Simulation summary

Calculations on Ge8Si7C (Cm, monoclinic) with PBE+D3 yield a D(E) averaged from about 0.4 eV below to about 0.4 eV above E_F of 0.077 states/eV per atom. With r2SCAN meta-GGA, we obtain for TaWO4 (P-42_1m, tetragonal) (+1.5% strain applied along the [100] axis) a D(E) averaged from about 0.4 eV below to about 0.4 eV above E_F of 0.340 states/eV per atom, an E_strain of 1.431 meV per atom and a stress along the uniaxial loading direction (positive for tension) of 2.741 GPa. With PBE+D3(BJ), we obtain for Pt4SSe4Te3 (Pm, monoclinic) (remark: doubtful) a D(E) averaged from about 0.4 eV below to about 0.4 eV above E_F of 0.311 states/eV per atom. With r2SCAN meta-GGA, we obtain for Pb2Si4CGe5 (P3m1, trigonal) (external pressure of 3 GPa) a D(E) averaged from about 0.4 eV below to about 0.4 eV above E_F of 0.315 states/eV per atom. With r²SCAN+D3(BJ), we obtain for W2Re2SSe7 (Pm) (+3.6% uniaxial strain along [100]) a D(E) averaged from about 0.4 eV below to about 0.4 eV above E_F of 0.368 states/eV per atom, an E_strain of 10.62 meV per atom and a stress along the uniaxial loading direction (positive for tension) of 4.678 GPa. Calculations on Ta4NbWCN5 (Pm, monoclinic) with BLYP yield a D(E) averaged from about 0.4 eV below to about 0.4 eV above E_F of 0.150 states/eV per atom. Calculations on Ru2IrAg (Pmm2, orthorhombic) (biaxial ε_∥ = -1%, (001) plane) with DFT-LDA yield a D(E) averaged from about 0.4 eV below to about 0.4 eV above E_F of 1.119 states/eV per atom. Calculations on TiTaC (Imma, orthorhombic) ((001) biaxial strain, ε_∥ = +2.25%, ε_⊥ = 0) with AM05 yield a D(E) averaged from about 0.4 eV below to about 0.4 eV above E_F of 0.668 states/eV per atom. With revTPSS, we obtain for FePO4-II (biaxial ε_∥ = +2%, (001) plane) (remark: doubtful: the average over energy may be far from the value at the Fermi level itself, and can even change the other way) a D(E) averaged from about 0.4 eV below to about 0.4 eV above E_F of 0.120 states/eV per atom and a degree of spin polarisation around E_F of -10.30 %. With DFT (PBE), we obtain for Pt8GeSi7 (Pm) (+2.4% biaxial strain in the (001) plane) a D(E) averaged from about 0.4 eV below to about 0.4 eV above E_F of 0.288 states/eV per atom, an E_strain of 14.37 meV per atom and an average in-plane stress (tensile positive) of 5.977 GPa. With DFT (PBE), we obtain for Ti3TaNi2Al6 (P2/m, monoclinic) a D(E) averaged from about 0.4 eV below to about 0.4 eV above E_F of 0.610 states/eV per atom. With LDA (VWN), we obtain for LaOs4Sb12 (Im-3) (remark: doubtful) a D(E) averaged from about 0.4 eV below to about 0.4 eV above E_F of 0.321 states/eV per atom. Calculations on HfZr2TiSe8 (P2/m, monoclinic) (biaxial ε_∥ = -0.5%, (100) plane) with rev-vdW-DF2 yield a D(E) averaged from about 0.4 eV below to about 0.4 eV above E_F of 0.232 states/eV per atom, an E_strain of 0.529 meV per atom and an average in-plane stress (tensile positive) of -0.612 GPa. With PBEsol+D3(BJ), we obtain for B3AlN3As (P3m1, trigonal) a D(E) averaged from about 0.4 eV below to about 0.4 eV above E_F of 0.100 states/eV per atom. With DFT (PBE), we obtain for Ni8GeSi7 (Pm, monoclinic) (+3.6% strain along [001], no Poisson relaxation) a D(E) averaged from about 0.4 eV below to about 0.4 eV above E_F of 0.333 states/eV per atom and a stress along the uniaxial loading direction (positive for tension) of 7.306 GPa. Calculations on Nb4RuAlC2 (P-3m1, trigonal) ([0001]–[11-20] shear strain: +6.75%) with DFT-LDA yield a D(E) averaged from about 0.4 eV below to about 0.4 eV above E_F of 0.458 states/eV per atom, an E_strain of 16.78 meV per atom and a τ of 4.945 GPa. Calculations on TaWN2 (Cm, monoclinic) (biaxial ε_∥ = +1.6%, (001) plane) with r2SCAN meta-GGA yield a D(E) averaged from about 0.4 eV below to about 0.4 eV above E_F of 0.405 states/eV per atom, an E_strain of 9.603 meV per atom and an average in-plane stress (tensile positive) of 7.798 GPa. With DFT (PBEsol), we obtain for orthorhombic YVO3 (Pnma starting geometry) a D(E) averaged from about 0.4 eV below to about 0.4 eV above E_F of 0.477 states/eV per atom, a degree of spin polarisation around E_F of 97.20 % and a largest atomic spin magnetic moment of 1.769 μB. Measurements on it find an ordered moment of 1.72 μB (low-temperature perovskite phase (below 75 K), single crystal, for V, neutron diffraction magnetic refinement). With r2SCAN meta-GGA, we obtain for HfTa3O8 (P-4m2, tetragonal) (lattice fixed to that of HfZr3O8) (remark: doubtful) a D(E) averaged from about 0.4 eV below to about 0.4 eV above E_F of 0.749 states/eV per atom. Calculations on Ba2Si3Ge (C222, orthorhombic) with DFT (PBE) yield a D(E) averaged from about 0.4 eV below to about 0.4 eV above E_F of 0.342 states/eV per atom. Calculations on Ti3Ta2NbC6 (P3m1, trigonal) (biaxial ε_∥ = +1.6%, (0001) plane) with DFT (PBEsol) yield a D(E) averaged from about 0.4 eV below to about 0.4 eV above E_F of 0.295 states/eV per atom, an E_strain of 10.08 meV per atom and an average in-plane stress (tensile positive) of 9.250 GPa. Calculations on As3Ga3N4Sb2 (P3m1, trigonal) (external pressure of 3 GPa) with rVV10 yield a D(E) averaged from about 0.4 eV below to about 0.4 eV above E_F of 0.356 states/eV per atom. With DFT-LDA, we obtain for RhBi2 (P21/c) (+3% biaxial strain in the (001) plane, other dimensions held) a D(E) averaged from about 0.4 eV below to about 0.4 eV above E_F of 0.437 states/eV per atom. Calculations on MoMnZnAl9 (P-6m2, hexagonal) with DFT (PBE) yield a D(E) averaged from about 0.4 eV below to about 0.4 eV above E_F of 0.450 states/eV per atom, a degree of spin polarisation around E_F of -10.46 % and a largest atomic spin magnetic moment of 1.529 μB.